First-principles data

Compound  Symmetry  Case  Functional  Calculated Eg [eV]  measured
LaTiTaO6  P-31c  -  GGA-PBEsol  3.53  -
AuIrO₂  P6₃/mmc  -  N12  0.73  -
Cu  -  -  WC  0.00  band gap 0 eV (a metal, no gap)
KSe  Cmce  -  HSE  2.54  -
CsAuS  Cmcm  -  HSE  2.79  -
NbWRuC₃  Cm  -  r2SCAN+SOC  0.00  -
TiAl₃  Pmmm  -  BEEF-vdW  0.00  TiAl3 (phase not stated): band gap 0 eV (metallic, no gap)
BeCd₃Te₃Se  R3m  -  PBEsol0  2.39  -
CuBS2  I-42d  +1.5% biaxial strain in the (100) plane  HISS  3.35  CuBS2 (I-42d): optical gap 3.61 eV (at an unstated temperature, by diffuse reflectance, on a powder)
ScInCdAl  Pmmm  -  HSE  0.00  -
SrBi₂O₄  R3̄m  +4.5% uniaxial strain along [11-20], other dimensions held  PBEsol+D3(BJ)  2.20  -
Cu₂InAlSeS₃  P1  -  HISS  2.57  -
BaPdGe₃  I4mm  -1% uniaxial strain along [110]  GGA-PBEsol  0.00  -
KNa₂Sb  Fm3̄m  +1.6% biaxial strain in the (001) plane  HSE06@PBE  1.33  KNa2Sb (cubic, AlCu2Mn type, Fm-3m): band gap 1.0 eV (p-type)
AgBa₂ReO₆  Fm3̄m  -  DSH  2.95  -
LaNiO₂  P4/mmm  -2.4% biaxial strain in the (001) plane, other dimensions held  LDA+U  0.00  -
HfNb₂N  P4/nmm  +3% biaxial strain in the (001) plane, other dimensions held  HSE  0.00  -
Ru₂Ge  Fm3̄m  -  BEEF-vdW  0.00  -
Al₄P₃As  Amm2  -4.5% biaxial strain in the (010) plane  HSE  1.25  -
TiWGeSi₃  C2  -  HSE  0.00  -
AsO2  Im-3m  -  SCAN+rVV10  0.00  -
PbCd₄SeTe₄  I4/mmm  on the lattice of PbSn4SeTe4  HLE17  0.00  -
RbCdBiI₆  P312  at 6 GPa  HSE  3.23  -
Cu₅Si  R32  on the lattice of Cu5Ge  HSE  0.00  -
TiCuB  Cmcm  -2.25% biaxial strain in the (001) plane  DFT-LDA  0.00  -
In2Al2GaP4As  Imm2  -  MVS  1.94  -
Sc₂HfTaO  P4/mmm  -  GGA-PBEsol  0.00  -
SrH₂Se₂  C2/m  -  r2SCAN+D3(BJ)  3.40  -
NbV₃Se₁₀  P1  -  DFT-LDA  0.00  -
NaC₂N₂Br  C2/m  -  WC  4.77  -
CsO  Cmce  +2.25% uniaxial strain along [010]  HSE  3.25  -
YInBr₆  C2  -  r2SCAN+rVV10  3.08  -